Simulation summary

DFT-r2SCAN predicts that B4N3As (P3m1) has a density of states within about 0.2 eV of the Fermi energy of 0.162 states/eV per atom.
r2SCAN+SOC predicts that Zr4CdGa (I422) (under uniaxial strain of -2% in the [110] direction) has a density of states within about 0.2 eV of the Fermi energy of 1.127 states/eV per atom, an E_strained − E_unstrained of 2.373 meV per atom and a stress along the uniaxial loading direction (positive for tension) of -1.470 GPa.
DFT-r2SCAN predicts that YRuZn (P-6m2) has a density of states within about 0.2 eV of the Fermi energy of 0.374 states/eV per atom, an average Fermi velocity of 5.787 10⁵ m/s, an unscreened plasma energy averaged over polarisation directions of 4.493 eV, an ωp (basal plane) of 4.555 eV, a c-axis Drude plasma frequency of 4.366 eV and a directionally averaged resistivity–mean free path product of 16.02 10⁻¹⁶ Ω m².
HSE12s gives L12-ordered CoPt3 a density of states within about 0.2 eV of the Fermi energy of 0.545 states/eV per atom, a spin polarization P close to the Fermi level of -10.70 % and a largest local magnetic moment (spin contribution) of 2.653 μ_B. Measurements on it find an ordered moment of 1.64 μB (for Co, polarized neutron diffraction).
DFT-HSE06 predicts that SnGeSi6 (R3) has a density of states within about 0.2 eV of the Fermi energy of 0.073 states/eV per atom.
DFT-r2SCAN gives Hf2CrMn3 (R-3m) (under uniaxial strain of +1.5% in the [1-100] direction) (remark: doubtful) a density of states within about 0.2 eV of the Fermi energy of 0.642 states/eV per atom, a spin polarization P close to the Fermi level of 1.06 %, a largest local magnetic moment (spin contribution) of 2.828 μ_B, an E_strained − E_unstrained of 2.460 meV per atom and a stress along the uniaxial loading direction (positive for tension) of 3.155 GPa.
SCAN+rVV10 gives La2InGe (P4/mmm) a density of states within about 0.2 eV of the Fermi energy of 0.679 states/eV per atom.
PBEsol+SOC predicts that CaIr2Ge2 (I4/mmm) has a density of states within about 0.2 eV of the Fermi energy of 0.286 states/eV per atom.
DFT-HSE06 gives Ag4H3F (I4/mmm) a density of states within about 0.2 eV of the Fermi energy of 0.030 states/eV per atom.
DFT-PBEsol predicts that Hf2ZrRh (P4/mmm) has a density of states within about 0.2 eV of the Fermi energy of 0.901 states/eV per atom, an average Fermi velocity of 3.591 10⁵ m/s, a GH of 55.12 GPa, a VRH-averaged elastic modulus E of 145.5 GPa, a single-crystal elastic constant C11 of 201.6 GPa and a single-crystal elastic constant C12 of 121.1 GPa.
TM gives CdMgSe2 (P4/mmm) (same cell size and shape as CdMgS2) a density of states within about 0.2 eV of the Fermi energy of 0.081 states/eV per atom.
DFT-HSE06 gives Ti3WIn2 (P4/mmm) a density of states within about 0.2 eV of the Fermi energy of 0.451 states/eV per atom.
AM05 predicts that Pb2TiNbO6 (P4/mmm) has a density of states within about 0.2 eV of the Fermi energy of 0.245 states/eV per atom.
DFT-r2SCAN predicts that CdGa4Bi4O (R3m) has a density of states within about 0.2 eV of the Fermi energy of 0.086 states/eV per atom.
PBEsol+SOC predicts that SrNiZnAl2 (I4mm) has a density of states within about 0.2 eV of the Fermi energy of 0.615 states/eV per atom.
DFT-PBEsol predicts that HfV4W (F-43m) has a density of states within about 0.2 eV of the Fermi energy of 1.519 states/eV per atom, a GH of 34.05 GPa, a VRH-averaged elastic modulus E of 96.74 GPa, a single-crystal elastic constant C11 of 249.4 GPa, a single-crystal elastic constant C12 of 179.8 GPa and a single-crystal elastic constant C44 of 33.56 GPa.
HSE03 predicts that Sr2Mg2Ag2Si3Ge (C2) has a density of states within about 0.2 eV of the Fermi energy of 0.202 states/eV per atom.
MS2 predicts that AuInAg2 (P4/mmm) has a density of states within about 0.2 eV of the Fermi energy of 0.263 states/eV per atom.
DFT-r2SCAN predicts that NbZnCu4 (F-43m) has a density of states within about 0.2 eV of the Fermi energy of 0.773 states/eV per atom, an unscreened plasma energy averaged over polarisation directions of 3.397 eV and a directionally averaged resistivity–mean free path product of 13.59 10⁻¹⁶ Ω m².
MS-PBEl predicts that WN (Pnma) has a density of states within about 0.2 eV of the Fermi energy of 0.405 states/eV per atom.
DFT-PBEsol predicts that TiTa2CN2 (P3m1) (same cell size and shape as TiW2CN2) has a density of states within about 0.2 eV of the Fermi energy of 0.530 states/eV per atom, a spin polarization P close to the Fermi level of 2.34 % and a largest local magnetic moment (spin contribution) of 0.277 μ_B.
r2SCAN+SOC gives YZnBC (P4/nmm) a density of states within about 0.2 eV of the Fermi energy of 0.297 states/eV per atom.
DFT-HSE06 predicts that ZnGe (C2/m) has a density of states within about 0.2 eV of the Fermi energy of 0.177 states/eV per atom and an average Fermi velocity of 9.377 10⁵ m/s.
DFT-r2SCAN gives Ni2GaAl (P4/mmm) a density of states within about 0.2 eV of the Fermi energy of 0.390 states/eV per atom, an average Fermi velocity of 7.233 10⁵ m/s, a GH of 66.95 GPa, a VRH-averaged elastic modulus E of 178.4 GPa, a single-crystal elastic constant C11 of 217.4 GPa and a single-crystal elastic constant C12 of 157.9 GPa.
rev-vdW-DF2 gives Sn4SiGe3 (Pmm2) (+2.25% shear strain between [001] and [100]) a density of states within about 0.2 eV of the Fermi energy of 0.144 states/eV per atom, an E_strained − E_unstrained of 1.478 meV per atom and a shearing stress of 0.702 GPa.
DFT-HSE06 predicts that full-Heusler TiRu2Ga has a density of states within about 0.2 eV of the Fermi energy of 0.669 states/eV per atom and an average Fermi velocity of 3.993 10⁵ m/s.
rVV10 predicts that GeSc2STe3 (R3m) ((0001)-plane biaxial strain: -0.5%) has a density of states within about 0.2 eV of the Fermi energy of 0.270 states/eV per atom, an E_strained − E_unstrained of 0.406 meV per atom and a mean in-plane stress σ∥ (positive = tensile) of -0.488 GPa.
WC gives VNiPt2 (P4/mmm) a density of states within about 0.2 eV of the Fermi energy of 1.036 states/eV per atom, an average Fermi velocity of 2.323 10⁵ m/s, a spin polarization P close to the Fermi level of 82.16 % and a largest local magnetic moment (spin contribution) of 1.165 μ_B.
LAK predicts that In2Al2N3As (Pmm2) has a density of states within about 0.2 eV of the Fermi energy of 0.094 states/eV per atom.
DFT-r2SCAN predicts that SrCd2PtPb (I4mm) (same cell size and shape as SrMg2PtPb) has a density of states within about 0.2 eV of the Fermi energy of 0.499 states/eV per atom.
BEEF-vdW predicts that Hf2CN (P6_3/mmc) has a density of states within about 0.2 eV of the Fermi energy of 0.344 states/eV per atom.
DFT-PBEsol predicts that Sn2Si2CGe3 (Pmm2) has a density of states within about 0.2 eV of the Fermi energy of 0.155 states/eV per atom, a GH of 39.32 GPa, a VRH-averaged elastic modulus E of 101.0 GPa, a νH of 0.284, an empirically predicted hardness HV of 5.937 GPa and an aggregate compressional wave velocity VP of 5.044 km s⁻¹.